Computed values

1. Zr2TiN2 (C2/m): the RPA on formation and cohesion (on r2SCAN's orbitals) (remark: from hcp Zr and hcp Ti) formation energy from exact exchange plus RPA correlation (EXX+RPA) -1.53 eV per atom
2. InSbS3 (Pnma): HSE06+D3 theoretical minimum direct band gap 2.16 eV, theoretical band gap with SOC 2.01 eV, crystal density 4.92 g/cm³, ΔE vs. competing phases -12 meV/atom
3. fluorite-type MgF2 (Fm-3m): DFT (r2SCAN) theoretical minimum direct band gap 8.03 eV; vs experimental value: MgF2 (P42/mnm): band gap = 12.2 eV
4. PrAu2In (Fm-3m, No. 225): DFT (r2SCAN) rigidity modulus 17 GPa, Young's modulus 48 GPa
5. K3AsS4 (potassium thioarsenate) (I-43m, No. 217), nonmagnetic calculation: HSEsol E_f -0.96 eV per atom
6. Th5Ge3 (P6_3/mcm, No. 193): r2SCAN+rVV10 atomic volume 27.4 Å3/atom
7. Hf2Bi (I4/mmm): r2SCAN+rVV10 atomic volume 22.9 Å3/atom
8. TmNi4As2 (P4_2/mnm, No. 136), (211)-oriented surface: RPBE RPBE adsorption energy of N 0.13 eV
9. Bi15ScO24 (Pm): r2SCAN, without spin-orbit coupling, over all directions electron effective mass 0.37 m0
10. Hg3SiS2F6 (P-3m1, No. 164): r2SCAN+rVV10 E_f -1.99 eV per atom
11. Zr6ON (R32, No. 155), (01-15)-oriented surface: DFT (r2SCAN) surface energy γ 2.04 J/m^2
12. Ti3SnO8 (Cmmm, No. 65): hybrid DFT (HSE06) E_f -2.78 eV per atom
13. Cs2K2Cd3O5 (P-1, No. 2): DFT (r2SCAN) E_f -1.28 eV per atom
14. LaPd2Te2 (Pnma, No. 62), (210)-oriented surface: learned potential, on a structure that it relaxed and DFT didn't MLIP adsorption energy of H (MLIP-relaxed structure, no DFT relaxation) 0.37 eV
15. SmCuGe (P6_3/mmc, No. 194): DFT (r2SCAN) (remark: 4f moments left out) net magnetization 0.00 μB per atom
16. ilmenite-type ZnSnO3 (R-3), (11-20) surface: r2SCAN+rVV10 semilocal ionization energy 8.07 eV, semilocal EA 5.87 eV
17. Ba3SnO4 (Pmn2_1, No. 31): DFT (r2SCAN) crystal density 6.09 g/cm³, ΔE vs. competing phases 72 meV/atom, atomisation energy per atom 5.03 eV per atom
18. HfSi2O6 (C2/c, No. 15): an optimally tuned hybrid (PBE-based) tuned short-range Fock exchange fraction α 34.3 %, spread of the Wannier function used for tuning 0.94 Å²
19. K2AuI (P21/m): r2SCAN+rVV10 atomic volume 36.4 Å3/atom
20. Ba2Mg(PO4)2 (P2_1/c, No. 14): DFT (r2SCAN) atomic volume 14.7 Å3/atom; vs experimental value: volume = 14.52 Å³/atom (293 K, diffraction)
21. HgIn6Te4 (P-1, No. 2): hybrid DFT (HSE06) theoretical energy gap 0.00 eV
22. SnTa3S6 (P6_3/mcm, No. 193): r2SCAN+rVV10 incompressibility 72 GPa
23. MgGa2GeN4 (I-42m, No. 121): DFT (r2SCAN) crystal density 5.27 g/cm³, ΔE vs. competing phases 24 meV/atom, atomisation energy per atom 4.47 eV per atom
24. BaNb3O7N (Cm, No. 8): hybrid DFT (HSE06) theoretical energy gap 2.68 eV
25. In2GeSe4 (C2/m, No. 12): DFT (r2SCAN) incompressibility 49 GPa
26. Cs2Zn3S4 (Ibam, No. 72), (001)-oriented surface: r2SCAN+rVV10 surface energy γ 0.41 J/m^2
27. WO2Cl2 (Pmc21): r2SCAN+D4 net magnetization 0.00 μB per atom
28. LiZr15Nb3C15 (C2/m, No. 12), nonmagnetic calculation: DFT (r2SCAN) crystal density 6.56 g/cm³, atomisation energy per atom 7.23 eV per atom, electronic density of states at the Fermi level N(E_F) 0.353 per eV per atom
29. Ca4PtGa3 (Pmm2, No. 25): DFT (r2SCAN) incompressibility 43 GPa
30. Sc3PtZn2 (P-3m1, No. 164): DFT (r2SCAN) E_surf for the lowest-energy termination of the most easily formed face 1.19 J/m^2, work function Φ for the most stable facet and termination 2.71 eV
31. SrTiGeO5 (P21/c): a learned potential, on slabs that it relaxed and DFT didn't area-weighted surface energy of the Wulff shape (MLIP-relaxed slabs, no DFT relaxation) 1.12 J/m^2, area fraction of the dominant facet family in the Wulff shape (MLIP-relaxed slabs, no DFT relaxation) 29 %, equilibrium crystal shape (ECS) flatness (slabs relaxed by ML potential, not DFT) 1.59, equilibrium crystal shape (ECS) elongation from MLFF-relaxed slabs without DFT relaxation 1.1, sphericity of the equilibrium crystal shape from slabs relaxed with a machine-learning potential rather than DFT 0.896
32. CuNbO3 (C2/m, No. 12): r2SCAN, averaged at 300 K, over all directions average effective mass of holes 15.76 m0